Computed values

As measured, RbBa2P5O15 (Pc) has a volume of 14.94 Å³/atom (173 K, diffraction). At the vdW-DF2 level, RbBa2P5O15 (space group Pc) shows a volume of 16 Å³/atom.

As measured, P4O10 (R3c) has a volume of 14.59 Å³/atom (diffraction). At the DFT (PBE) level, hexagonal P4O10 (space group R3c) (remark: it relaxed far from the starting structure) shows a volume of 19 Å³/atom.

When TiPd3 (Pm-3m) is measured, the volume is 13.94 Å³/atom (diffraction). According to B3LYP, D024 TiPd3 (space group P63/mmc) has a volume of 15 Å³/atom.

According to BEEF-vdW, half-Heusler LuPtBi has a volume of 25 Å³/atom.

Measurements on ThN (Fm-3m) find a volume of 17.07 Å³/atom (diffraction). According to MACE-MPA-0 (a learned potential that was trained on PBE), at its own relaxed structure and not DFT's, rock-salt thorium nitride (space group Fm-3m) has a volume of 17 Å³/atom.

In experiments on Co2B (I4/mcm), the volume is 8.85 Å³/atom (diffraction). According to B3LYP, dicobalt boride (space group I4/mcm) has a volume of 9 Å³/atom.

In experiments on CsTmCdTe3 (Cmcm), the volume is 36.54 Å³/atom (293 K, diffraction). At the BEEF-vdW level, CsTmCdTe3 (space group Cmcm) shows a volume of 39 Å³/atom.

When KCl (Fm-3m) is measured, the volume is 30.94 Å³/atom (diffraction). At the RPBE level, rock-salt muriate of potash (space group Fm-3m) shows a volume of 36 Å³/atom.

According to RPBE, L12 scandium trialuminide has a volume of 18 Å³/atom.

When Rb2AgVS4 (Fddd) is measured, the volume is 28.16 Å³/atom (diffraction). According to r2SCANh, Rb2AgVS4 (space group Fddd) has a volume of 29 Å³/atom.

Experimentally, TiS3 (P21/m) has a volume of 18.12 Å³/atom (293 K, diffraction). At the BEEF-vdW level, titanium trisulphide (space group P21/m) shows a volume of 20 Å³/atom.

As measured, ZnCr2O4 (Fd-3m) has a volume of 10.32 Å³/atom (298 K, diffraction). According to B3LYP, spinel zinc chromite has a volume of 11 Å³/atom.